Calculations on sulfur [P3_221] with PBE0 yield a calculated largest E_g near the Fermi energy of 4.422 eV and a calculated E_LUMO − E_HOMO of 4.422 eV. In the lab, S (native sulfur, Fddd) shows a band gap of 2.6 eV (approximate).
Calculations on the (100) facet of ordered Ta0.8Nb0.2C [C2/m] (4.6-Å-thick slab) with GGA-PBE yield a γ_surf of 3.5 J m-2.
Calculations on the (010) facet of V2Hf2CN3 [C2/m] (6.1-Å-thick slab) with DFT-LDA yield a D(E) averaged from about 0.2 eV below to about 0.2 eV above E_F of 0.577 states/eV per atom.
With GGA-PBE, we obtain for neutral antisite S on the Al sublattice in AlGaS3 [P-1] (30 atoms per supercell, pure elements as reference) a formation enthalpy of 4.8 eV.
Calculations on a Sn substitutional on In in InHf3N4 [Pm-3m] (1 of 4 replaced) with GGA-PBE (remark: doubtful: it includes the strain energy of another functional's geometry) yield an energy of substitution of 1.0 eV.
With GGA-PBE, we obtain for the (100) facet of Ba3Ge2 [P4_32_12] (12.5-Å-thick slab) a calculated E_g of 0.0 eV.
Calculations on B20 nickel monosilicide with GGA-PBEsol yield a volume per atom of 11 Å3/atom. In the lab, NiSi (Pnma) shows a volume of 12.09 Å³/atom (diffraction).
With GGA-PBEsol, we obtain for GaAlSb2 [R3m] a lattice parameter along the a axis of 4.344 Å and a cell parameter along the c axis of 21.27 Å.